Task: estimate the revPBE result for a nanosheet of GeS (on the lattice of SnS) (remark: doubtful).
Answer: reciprocal of the direction-averaged inverse hole effective mass 0.410 m₀

Q: What does WC give for BiCuNF (R3m) (on the lattice of CuBiNH) (remark: doubtful)?
A: The D(E) averaged from about 0.2 eV below to about 0.2 eV above EF is 0.197 states/eV per atom.

Task: estimate the DFT-PBEsol result for VZr₃C₄ (Pm3̄m) (+1% biaxial strain in the (110) plane).
Answer: D(E) averaged from about 0.2 eV below to about 0.2 eV above EF 0.346 states/eV per atom, energy difference ΔE with respect to the unstrained lattice 3.706 meV atom⁻¹ and average in-plane stress (tensile positive) 5.130 GPa

Q: What does DFT-PBE give for a nanosheet of TaVAs₂Br₂ (+1% biaxial strain in its plane)?
A: The net magnetic moment μ is 0.21 μB per atom.

Task: estimate the EAM (force field) result for Mg2Cu (Fddd) (+2% uniaxial strain along [010], other dimensions held) (remark: doubtful: it relaxed to a cell whose proportions differ from the given one's by over 8%).
Answer: energy difference ΔE with respect to the unstrained lattice 1.729 meV atom⁻¹ and uniaxial stress σ (positive in tension) 1.374 GPa

Q: What does DFT-PBEsol give for WC-type NbN (P6̄m2)?
A: The stiffness matrix element C33 is 811.3 GPa and the stiffness matrix element C44 is 234.6 GPa.

Q: What does optB88-vdW give for purple plague (Al₂Au)?
A: The atomic volume is 19.1 Å³ per atom.
Experimentally, Al2Au (Fm-3m) has a volume of 18.00 Å³/atom (diffraction).

Task: estimate the MACE-MPA-0+D3(BJ) (machine-learned potential) result for TiZrS₂Se₂ (P3m1) (-1.5% biaxial strain in the (0001) plane).
Answer: lowest zone-center optical phonon frequency (negative if imaginary) 31.45 cm^-1

Q: What does DFT-PBEsol give for NiPtMnFe (Pmmm) (+3% biaxial strain in the (001) plane)?
A: The net magnetic moment μ is 0.00 μB per atom.

Q: What does r²SCAN+rVV10 give for B₃N₂P (P6̄m2) (remark: doubtful: the gap is so narrow that the bands may be inverted)?
A: The CBM effective mass is 0.11 m₀.

Task: estimate the DFT-PBEsol result for AlCuPt₂ (P4/mmm) (+3.6% uniaxial strain along [001], other dimensions held) (remark: doubtful).
Answer: mean magnitude of the group velocity on the Fermi surface 5.396 10⁵ m/s

Q: What does PET-MAD-S 1.6 (machine-learned potential) give for Al₂CuAgNi₂ (Amm2) (+3.6% biaxial strain in the (001) plane)?
A: The atomic volume is 15.8 Å³ per atom.

Task: estimate the DFT-PBEsol result for AlPO4 (P21).
Answer: theoretical density 2.122 g/cc, average nearest-neighbor distance 1.563 Å, lattice constant a 5.063 Å, cell parameter along the b axis 8.437 Å, lattice constant c 5.133 Å and β (conventional cell) 119.5 degrees
In the lab, AlPO4 (berlinite, P3121) shows a density of 2.56 g/cm³.

Q: What does PET-MAD-S 1.6 (machine-learned potential) give for InSc₂YN₄ (R3m) (+0.75% biaxial strain in the (0001) plane)?
A: The atomic volume is 12.6 Å³ per atom.

Task: estimate the DFT-PBEsol result for BaCaSn2O6 (Fm-3m).
Answer: bulk elastic modulus 156 GPa

Task: estimate the PET-OMAD-S (machine-learned potential) result for ReO3-type WO₃ (-3% uniaxial strain along [110]).
Answer: atomic volume 13.6 Å³ per atom
Measurements on unstrained WO3 (P21/c) find a volume of 13.22 Å³/atom (diffraction).